First-principles data

Task: estimate the DFT (r2SCAN) result for the simple cubic Ge(111) surface (space group Pm-3m) (7.7 Å film).
Answer: DOS within ~0.2 eV of EF 0.429 states/eV per atom

Task: estimate the PET-MAD-S 1.6 (machine-learned potential) result for Sn4Se5S3 (space group P1).
Answer: mixing energy relative to SnS2 and SnSe2 in the I-42d structure 1.882 meV atom⁻¹

Task: estimate the PBE+D4 result for the (10-10) surface of wurtzite ZnO (space group P63mc) (8.5 Å film).
Answer: valence band maximum below the vacuum level 5.90 eV
Experimentally, it has an ionisation energy of 8 eV ((10-10) face).

Q: What does PBEsol+D3(BJ) give for the (11-20) surface of InGaS3 (space group R3c) (6.4 Å film)?
A: The theoretical E_gap is 1.18 eV.
In the lab, bulk InGaS3 (P61) shows a band gap of 2.73 eV (imaging spectroscopic ellipsometry).

Q: What does PBE+D3(BJ) give for a 2D form of BiSb3Se2Te4 (space group Pm) (1 layer)?
A: The electron affinity χ is 4.28 eV.

Q: What does RPBE+D3 give for the (110) surface of AlSb (space group F-43m) (13.1 Å film)?
A: The valence band maximum below the vacuum level is 4.58 eV.
Experiment gives the (110) surface of AlSb (F-43m) an ionisation energy of 5.22 eV ((110) face).

Q: What does DFT-PBE give for the tetragonal HfO2(100) surface (10.7 Å film)?
A: The electron affinity χ is 1.91 eV.
Measurements on HfO2 (phase not stated) find an electron affinity of 2.7 eV.

Q: What does DFT-PBEsol give for the Co2GeSi(001) surface (space group P21) (4.6 Å film) (remark: doubtful: it includes the strain energy of another functional's geometry)?
A: The specific surface energy is 2.16 J m-2.

Task: estimate the rVV10 result for the L10 PtCo(110) surface (space group P4/mmm) (5.7 Å film) (remark: doubtful: it includes the strain energy of another functional's geometry).
Answer: specific surface energy 2.35 J m-2

Task: estimate the DFT-PBEsol result for a S(N) center (next to 6 Zr) in hafnium zirconium nitride (HfZr3N4) (space group Pm-3m) (1 in 32) (remark: doubtful).
Answer: substitution energy E_sub 2.52 eV

Q: What does DFT-PBE give for the (100) surface of NbNO (space group I41md) (3.9 Å film)?
A: The valence band maximum below the vacuum level is 6.78 eV.

Task: estimate the DFT-PBE result for the α′-InAg3(111) surface (4.9 Å film).
Answer: workfunction 4.19 eV

Q: What does PBE+D3(BJ) give for MoTaS2Se2 (space group Pm)?
A: The atomic volume is 19.0 Å³/atom.

Task: estimate the SCAN result for an O(N) center (site 1 of 6) in tantalum tungsten nitride (TaW5N6) (space group P3m1) (5.56% O).
Answer: DOS within ~0.4 eV of EF 0.625 states/eV per atom

Q: What does DFT-PBEsol give for the orthorhombic NiGe(100) surface (8.0 Å film)?
A: The specific surface energy is 2.03 J m-2.

Task: estimate the DFT-PBE result for the (11-20) surface of EuGe2-type CaSi2 (space group P-3m1) (3.9 Å film).
Answer: specific surface energy 0.83 J m-2

Task: estimate the vdW-DF2 result for a W(Ta) center in tantalum oxide (Ta2O5) (space group Cmmm) (1 in 8) (remark: doubtful: it includes the strain energy of another functional's geometry).
Answer: substitution energy E_sub 3.44 eV

Task: estimate the DFT-PBEsol result for N substituting for O (site 3 of 4) in Mg3ZnO4 (space group Pmm2) (1 in 16).
Answer: M_tot per cell 1 μB and maximum spin magnetic moment on a single atom 0.329 μB

Q: What does HSE03 give for Ga2In2SSe3 (space group P3m1)?
A: The theoretical widest band gap in the vicinity of the Fermi level is 1.232 eV and the theoretical highest occupied to lowest unoccupied eigenvalue gap is 1.232 eV.

Q: What does LAK give for a 2D form of PdSeO3 (space group P21/m) (2 layers)?
A: The electron affinity χ is 3.99 eV.

Q: What does DFT (LDA) give for a (110)-oriented surface of tantalum niobium carbide (TaNbC2) (space group P4/mmm) (6.6 Å film)?
A: The specific surface energy is 1.91 J m-2.

Task: estimate the optB88-vdW result for the CrB-type ScSi(001) surface (space group Cmcm) (12.7 Å film) (remark: doubtful: it includes the strain energy of another functional's geometry).
Answer: specific surface energy 1.53 J m-2

Q: What does DFT-PBE give for CoPt2Ni intermetallic (space group Pmmm)?
A: The net spin moment is 0.83 Bohr magnetons per atom.

Task: estimate the DFT (r2SCAN) result for a (11-20)-oriented surface of hafnium zirconium selenide (HfZrSe4) (space group R-3m) (7.4 Å film).
Answer: specific surface energy 0.32 J m-2

Task: estimate the DFT-PBE result for the Ni2GeSi(001) surface (space group P21) (9.4 Å film).
Answer: workfunction 4.50 eV

Task: estimate the DFT-PBE result for a Ga(Sc)^{0} center in scandium gallium aluminum phosphide (ScGaAl2P4) (space group P4/mmm) (under +3% of biaxial strain in the (001) plane, 32-atom cell).
Answer: DOS within ~0.4 eV of EF 0.310 states/eV per atom

Q: What does PET-OMat-S (machine-learned potential) give for titanium molybdenum nitride (Ti3MoN2) (space group Imm2)?
A: The bulk modulus B0 is 179 GPa.

Q: What does DFT (r2SCAN) give for a (110)-oriented surface of Co2Al5 intermetallic (space group C2/m) (10.4 Å film)?
A: The theoretical E_gap is 0.00 eV.

Task: estimate the HSE06@PBE result for the orthorhombic MgGeN2(100) surface (13.7 Å film).
Answer: theoretical minimum vertical band gap 2.738 eV
Measurements on MgGeN2 (Pna21) find a band gap of 4.28 eV (film, optical transmittance).

Q: What does optB88-vdW give for indium antimonide (InSb) (remark: doubtful: the k-mesh, or the interpolation on it, may be too coarse)?
A: The longitudinal acoustic velocity (polycrystalline average) is 3.280 km/s, the transverse sound velocity vt of the polycrystalline aggregate is 1.637 km/s and the Debye temperature derived from elastic moduli is 164.4 K.
In the lab, it shows a longitudinal speed of sound of 3.7 km/s, a transverse speed of sound of 1.91 km/s (293 K) and a Debye temperature of 203 K (referred to 0 K).

Task: estimate the SevenNet-0 (machine-learned potential) result for Al2Ga2SiO8 (space group C2/m).
Answer: atomic volume 10.2 Å³/atom

Task: estimate the revPBE+D3(BJ) result for AlGa3N2As2 (space group Cmm2) (remark: doubtful).
Answer: DOS within ~0.4 eV of EF 0.117 states/eV per atom